Within PBE, fluorite-type tin(IV) oxide (Fm-3m, cubic) is found to have a bulk modulus of 169 GPa. In the lab, SnO2 (P42/mnm) shows a bulk modulus of 205 GPa.
Within PBE, HgZnSeTe (R3m) is found to have a bulk modulus of 41 GPa.
MoCrC2Te2 (P2/m) was studied in PET-OMat-S (machine-learned potential), where its bulk modulus equals 126 GPa.
Ce2Ru3Pt3B4 (P6/mmm, hexagonal) was studied in PET-OMat-S (machine-learned potential), where its bulk modulus equals 206 GPa.
ordered In0.5Ga0.5As (P3m1, trigonal) was studied in PET-OMAD-S (machine-learned potential), where its bulk modulus equals 58 GPa.
Within LDA, Al2NP (R3m, rhombohedral) is found to have a bulk modulus of 115 GPa.
Within r2SCAN, Li3Pb (Fm-3m, cubic) is found to have a bulk modulus of 27 GPa.
Li2CdSiTe4 (I-4, tetragonal) was studied in PBE, where its bulk modulus equals 25 GPa.
Within PBEsol, zinc-blende mercury(II) telluride is found to have a bulk modulus of 42 GPa. Experiment gives it a bulk modulus of 42.3 GPa.
In2AlAs3 (P3m1, trigonal) was studied in PET-OMat-S (machine-learned potential), where its bulk modulus equals 53 GPa.
WGeSi (I4mm, tetragonal) was studied in PET-OMat-S (machine-learned potential), where its bulk modulus equals 189 GPa.
La4InSnSi4 (P4/m, tetragonal) was studied in PBE, where its bulk modulus equals 62 GPa.